PBE+D3(BJ) gives ZnSiN₂ (space group P6̄m2) (remark: without LO-TO splitting) a highest optical phonon frequency at Γ of 720 cm-1. GFN1-xTB (tight binding) predicts that w-BN (space group P63mc) (-0.75% biaxial strain in the (0001) plane) (remark: without LO-TO splitting) has a highest optical phonon frequency at Γ of 1047 cm-1. Experiment gives unstrained BN (hexagonal, AA' stacking, P63/mmc) a highest zone-centre phonon of 1367 cm⁻¹ (infrared spectroscopy). r2SCAN+D3(BJ) predicts that AsI₃ (space group P6₃) (remark: without LO-TO splitting) has a highest optical phonon frequency at Γ of 209 cm-1. When AsI3 (R-3) is measured, the highest zone-centre phonon is 216 cm⁻¹ (solid-state vibrational spectra). DFT-LDA gives ZrSnTe (space group P4/nmm) (remark: without LO-TO splitting) a highest optical phonon frequency at Γ of 219 cm-1. DFT-LDA predicts that NbFeSb half-Heusler (remark: without LO-TO splitting) has a highest optical phonon frequency at Γ of 277 cm-1. DFT (PBEsol) gives ordered Sc₀.₅In₀.₂₅Al₀.₂₅N (space group C2/m) (+1.6% uniaxial strain along [100]) (remark: without LO-TO splitting) a highest optical phonon frequency at Γ of 645 cm-1. DFT (PBE) gives AlB2-type VB2 (space group P6/mmm) (-3% biaxial strain in the (0001) plane) (remark: without LO-TO splitting) a highest optical phonon frequency at Γ of 1031 cm-1. rigid-ion Morse (force field) predicts that LiCo₂AlO₄ (space group C2/m) (remark: without LO-TO splitting) has a highest optical phonon frequency at Γ of 756 cm-1. SevenNet-l3i5 (machine-learned potential) gives ordered In₀.₅Ga₀.₂₅Al₀.₂₅Sb (space group R3m) (remark: without LO-TO splitting) a highest optical phonon frequency at Γ of 255 cm-1. PET-OMat-S (machine-learned potential) predicts that NiAgIn₂ (space group C2/m) (remark: without LO-TO splitting) has a highest optical phonon frequency at Γ of 206 cm-1. PET-OMat-S (machine-learned potential) predicts that zinc-blende GaP (space group F4̄3m) (+2% uniaxial strain along [110], other dimensions held) (remark: without LO-TO splitting) has a highest optical phonon frequency at Γ of 341 cm-1. In the lab, unstrained GaP (F-43m) shows a highest zone-centre phonon of 364.8 cm⁻¹ (far-infrared ellipsometry). Tersoff (force field) predicts that ordered Ge₀.₉Si₀.₁ (space group I4̄m2) (+1.5% shear strain between [100] and [001]) (remark: without LO-TO splitting) has a highest optical phonon frequency at Γ of 433 cm-1. MACE-MPA-0 (machine-learned potential) gives NbNiAl2 (space group I-4m2) (+3% biaxial strain in the (001) plane, other dimensions held) (remark: without LO-TO splitting) a highest optical phonon frequency at Γ of 300 cm-1. PET-MAD-S 1.6 (machine-learned potential) gives ordered Zn₀.₅Hg₀.₅La₂Se₄ (space group I4̄) (remark: without LO-TO splitting) a highest optical phonon frequency at Γ of 202 cm-1. PBEsol+D3(BJ) gives 2H-CuAlO₂ (space group P6₃/mmc) (+2.4% biaxial strain in the (0001) plane) (remark: without LO-TO splitting) a highest optical phonon frequency at Γ of 824 cm-1. As measured, unstrained CuAlO2 (delafossite 3R, R-3m) has a highest zone-centre phonon of 773 cm⁻¹ (powder, 300 K, Raman spectroscopy). PET-OMat-S (machine-learned potential) gives GaBAsSb (space group R3m) (remark: without LO-TO splitting) a highest optical phonon frequency at Γ of 667 cm-1. r2SCAN meta-GGA predicts that Ge₃C (space group P2/m) (remark: without LO-TO splitting) has a highest optical phonon frequency at Γ of 867 cm-1. AM05 predicts that a sheet of NbS2 (remark: without LO-TO splitting) has a highest optical phonon frequency at Γ of 388 cm-1. Tersoff (force field) predicts that ordered Si₀.₅Ge₀.₅ (space group P3m1) (+2% biaxial strain in the (10-10) plane, other dimensions held) (remark: without LO-TO splitting) has a highest optical phonon frequency at Γ of 482 cm-1. In experiments on Si0.5Ge0.5 (diamond-type random alloy, Fd-3m), the highest zone-centre phonon is 490 cm⁻¹ (film, 300 K, Raman scattering). Stillinger-Weber (force field) predicts that Cd₅Hg₂S₇ (space group R3m) (remark: without LO-TO splitting) has a highest optical phonon frequency at Γ of 380 cm-1. DFT (PBE) gives an atomically thin sheet of ZrSSe (remark: without LO-TO splitting) a highest optical phonon frequency at Γ of 313 cm-1. DFT (PBEsol) predicts that NaCl-type NaH (-2.25% biaxial strain in the (001) plane, other dimensions held) (remark: without LO-TO splitting) has a highest optical phonon frequency at Γ of 595 cm-1. Experimentally, unstrained NaH (Fm-3m) has a highest zone-centre phonon of 500.3 cm⁻¹ (powder, zone-centre TO phonon). Stillinger-Weber (force field) predicts that ordered ZnS₀.₅Te₀.₅ (space group R3m) (+1.5% uniaxial strain along [0001]) (remark: without LO-TO splitting) has a highest optical phonon frequency at Γ of 417 cm-1. PET-OMAD-S+D3(BJ) (machine-learned potential) gives ordered Ga₀.₈₇₅Al₀.₁₂₅P₀.₃₇₅As₀.₆₂₅ (space group Cm) (remark: without LO-TO splitting) a highest optical phonon frequency at Γ of 429 cm-1.